formula	symmetry	system	method	remark	result	experiment
tetragonal NiSi₃P₄	I4̄2m	under 4 GPa	r2SCAN	-	volume 16.7 Å³ per atom	NiSi3P4 (I-42m) at ambient pressure: volume 17.22 Å³/atom (diffraction)
orthorhombic ordered Zr₀.₅Ti₀.₅Si₂	Amm2	(001) plane strained biaxially by -1.2%	r2SCAN	-	density of states within about 0.2 eV of the Fermi level 0.199 states/eV per atom	-
orthorhombic FeNbO₄	Cmmm	(001) plane strained biaxially by -1%	PBEsol	not the ground state	longest distance from Nb to its first shell of neighbours 1.996 Å; strain normal to the (001) plane 0.650 %	-
cubic Li₂AuGa	F4̄3m	under 10 GPa	LDA	-	volume 12.7 Å³ per atom	Li2AuGa (F-43m) at ambient pressure: volume 14.81 Å³/atom (diffraction)
trigonal ordered HgSe₀.₅Te₀.₅	P3m1	-	PET-OMat-S (machine-learned potential)	-	formation energy -0.16 eV per atom	-
CuClBr	-	nanosheet, keeping the NiClBr lattice	PBE	-	density of states within about 0.2 eV of the Fermi level 1.141 states/eV per atom; spin polarisation near the Fermi level -72.82 %; largest spin moment on one atom 0.451 μB	-
Hg2SSe	Cm	+0.8% biaxial strain in the (010) plane	PET-OMAD-S (machine-learned potential)	-	volume 27.2 Å³ per atom	-
rhombohedral Ga₂Al₃P₃As₂	R3m	(0001) plane strained biaxially by -0.75%	PBE	-	strain normal to the (0001) plane 0.359 %	-
rosiaite-type CaSb₂O₆	-	-	CHGNet 0.3.0 (machine-learned potential)	-	volume 13.8 Å³ per atom	volume 13.27 Å³/atom (294 K, diffraction)
tetragonal KCr₄F₁₃	I4̄	-	PBE+U	-	largest spin moment on one atom 2.910 μB	-
orthorhombic Ti₈CN₃	C222	under 12 GPa	PET-OMAD-S (machine-learned potential)	-	volume 11.7 Å³ per atom	-
monoclinic CaZrCo₄Si₄	C2/m	-	PET-OMat-S (machine-learned potential)	-	lowest optical phonon at the zone centre (negative if imaginary) 132.8 cm⁻¹	-
tetragonal ordered GaTe₀.₅S₀.₅	P4/mmm	-	r2SCAN	-	density of states within about 0.2 eV of the Fermi level 0.301 states/eV per atom; mean Fermi velocity 9.743 10⁵ m/s	-
4H-SiC	P6₃mc	uniaxially strained by +3% along [0001]	GW (G₀W₀@PBE)	-	theoretical smallest direct gap 4.135 eV	unstrained SiC (cubic, F-43m): smallest direct gap 6.0 eV (300 K)
orthorhombic CaOsS₃	Pnma	-	PBE	-	formation energy -0.75 eV per atom	-
monoclinic Co₂FeNbO₆	P2₁/c	-	PBE+U	-	largest spin moment on one atom 4.290 μB	-
Mg2GeSiN4	P21	+0.5% biaxial strain in the (010) plane	PBE+D3	-	hole mass (harmonic mean over directions) 1.566 m_e	-
monoclinic AlB₄N₃As₂	Cm	-	GFN1-xTB (tight binding)	doubtful: it relaxed to a cell whose proportions differ from the given one's by over 8%	hole mass (harmonic mean over directions) 0.731 m_e	-
hexagonal Ni₃Sb	P6₃/mmc	-	PBE	-	formation energy -0.14 eV per atom	Ni3Sb (δ, Pmmn): formation enthalpy -75.3 kJ/mol, or -0.195 eV/atom
Sn2Si3Ge5	I-4m2	+1.5% biaxial strain in the (100) plane	WC	-	energy relative to the unstrained cell 4.587 meV/atom; mean in-plane stress, positive in tension 1.910 GPa	-
rhombohedral Li₂TaNbO₆	R3̄	-	PBEsol	-	hole mass (harmonic mean over directions) 1.838 m_e	-
Ge4S5Se3	-	sheet, on the lattice of Sn4S5Se3	LDA	doubtful	ionization energy 6.48 eV	-
rhombohedral InGaZnO₄	R3m	(0001) plane strained biaxially by -1%	PBEsol	-	energy relative to the unstrained cell 2.088 meV/atom; mean in-plane stress, positive in tension -2.864 GPa	-
monoclinic SnPb₃TeSe₃	Cm	-	PBE	-	lowest optical phonon at the zone centre (negative if imaginary) 15.72 cm⁻¹	-